Calculated properties

[DFT-r2SCAN] Li12BiSb3 (space group Imm2): mixing energy relative to Li3Bi and Li3Sb in the P63/mmc structure = 0.817 meV atom⁻¹
[LDA (VWN)] Sc8Pd4AgHgIn2 (space group P2/m): electronic density of states near the Fermi level (within about 0.4 eV) = 0.869 states/eV per atom
[DFT-r2SCAN] Mg3MnO4 (space group Cmmm), Fe replacing Mn, 1 in 8: ΔE_sub = 1.3 eV
[DFT-r2SCAN] weberite Na2NiFeF7, neutral Fe vacancy, 44-atom cell (remark: not the ground state): total magnetization of the cell = 20 Bohr magnetons, maximum site-projected spin moment = 4.250 Bohr magnetons
[rVV10] Si3GeS4 (space group Cm): mean atomic volume = 23 Å³/atom
[DFT-HSE06] NaLa2TlSe3S (space group Pm) (remark: doubtful): m_e* = 0.66 mₑ
[DFT-PBEsol] La2Pt2SbP (space group P3m1), (11-20) facet, 6.6 Å film: electron affinity (EA) = 3.7 eV
[DFT-PBEsol] Sr5Bi3 (space group P6_3/mcm), Y replacing Sr (3-fold site), 1 in 20: electronic density of states near the Fermi level (within about 0.4 eV) = 0.364 states/eV per atom
[DFT-r2SCAN] Ga7N3Sb2As2 (space group P1): mean atomic volume = 18 Å³/atom
[DFT-r2SCAN] Y2Cu4GaAl3 (space group C222), Ge replacing Al (4-fold site), 1 in 9: ΔE_sub = 0.1 eV
[DFT-PBEsol] Al4CO4 (space group Cmc21): unit-cell edge length a = 5.760 Å, b-axis lattice constant = 8.551 Å, cell parameter along the c axis = 9.120 Å; vs lab value: a = 5.76, b = 8.537, c = 9.121 Å (diffraction, on the paper's own axes)
[DFT-HSE06] MgZn3S2Se2 (space group R3m), neutral antisite Se on the S sublattice (next to 1 Mg and 3 Zn), 32-atom cell: calculated widest band gap in the vicinity of the Fermi level = 2.703 eV, calculated E_gap (HOMO-LUMO) = 2.703 eV
[rMS-RPBEl] PdTe4 (space group Pmna), P replacing Te (4-fold site), 1 in 32: electronic density of states near the Fermi level (within about 0.4 eV) = 0.492 states/eV per atom
[DFT-HSE06] RbSbS2 (space group P-1), Te replacing S (site 1 of 4), 1 in 16: calculated widest band gap in the vicinity of the Fermi level = 2.465 eV, calculated E_gap (HOMO-LUMO) = 2.465 eV
[MS-PBEl] Sc4FeGa, slab cut parallel to the (010) plane, about 12 Å thick (on the ordered crystal's own axes): work function = 3.2 eV
[r2SCAN+SOC] Ba2Zn3In4Sn (space group P-4m2), neutral antisite Zn on the In sublattice (site 2 of 3), 30-atom cell, from the pure elements (remark: doubtful: it includes the strain energy of another functional's geometry): E_form = 0.6 eV
[DFT-PBEsol] Fe10Ga5Sn (space group Immm): density = 8.678 g/cc, average nearest-neighbor distance ⟨d_NN⟩ = 2.501 Å, unit-cell edge length a = 7.129 Å, b-axis lattice constant = 7.338 Å, cell parameter along the c axis = 7.505 Å, mean Ga–neighbor distance (12 nearest neighbors) = 2.593 Å
[DFT (LDA)] Bi2Se3O10 (space group C2/c), Al replacing Se (3-fold site), 1 in 6: total magnetization of the cell = 1 Bohr magnetons, maximum site-projected spin moment = 0.277 Bohr magnetons
[DFT (LDA)] TaNb3Pd8 (space group Immm) (remark: doubtful: it includes the strain energy of another functional's geometry): mixing energy relative to TaPd2 and NbPd2 in the I4/mmm structure = 0.279 meV atom⁻¹
[PBEsol+D3(BJ)] LiHTe (space group Pmc2_1), (110) facet, 7.4 Å film: electron affinity (EA) = 2.5 eV
[DFT-PBEsol] Y6GaSn2 (space group P-62m), neutral Sn vacancy, 27-atom cell, from the pure elements: E_form = 3.2 eV
[HSEsol] CaMgF4, slab cut parallel to the (001) plane, about 8 Å thick (on the ordered crystal's own axes), with H for the outermost F: calculated bandgap = 5.6 eV
[DFT-HSE06] Rb2Au2SeTe (space group Amm2), (010) facet, 14.0 Å film (remark: doubtful: the cells may differ in a second way, such as a distortion that only some of them made, so their differences needn't come from the stated change): ionization potential = 4.9 eV
[DFT-HSE06] Sc5SbTe4 (space group I4/m), neutral Sc vacancy (next to 2 Sb and 4 Te), 30-atom cell: electronic density of states near the Fermi level (within about 0.4 eV) = 0.485 states/eV per atom
[HSEsol] Y4PdZn2Al (space group R-3m), (10-10) facet, 4.3 Å film: work function = 3.2 eV
[DFT-HSE06] Li3AcBi2 (space group P-3m1), (11-20) surface, 4.8 Å film: specific surface energy = 0.6 J m⁻²
[DFT-PBEsol] CrRh2 (space group P6_3/mmc): electronic density of states near the Fermi level (within about 0.2 eV) = 0.791 states/eV per atom, modulus of rigidity (Hill average) = 157.1 GPa, VRH-averaged elastic modulus E = 397.2 GPa, second-order elastic constant C11 = 546.6 GPa, second-order elastic constant C12 = 171.2 GPa, second-order elastic constant C13 = 137.4 GPa
[SCAN] B4AlSb3As2 (space group Imm2) (remark: doubtful: it includes the strain energy of another functional's geometry): formation energy per atom = 0.3 eV atom⁻¹
[DFT-HSE06] ScTlGeBr6 (space group P312), (11-20) surface, 10.5 Å film: calculated bandgap = 3.7 eV
[optB88-vdW] Sr3In4Ga2 (space group C2/m): electronic density of states near the Fermi level (within about 0.2 eV) = 0.401 states/eV per atom
[DFT (LDA)] GeAsSe (space group C2/m), 2D sheet, 5 layers: electron affinity (EA) = 4.4 eV
[DFT-PBEsol] Fe4Pt2Pd2Ni (space group C2/m), (100) facet, 5.4 Å film: electronic density of states near the Fermi level (within about 0.2 eV) = 0.960 states/eV per atom, spin polarization near the Fermi level = -60.11 %, maximum site-projected spin moment = 3.104 Bohr magnetons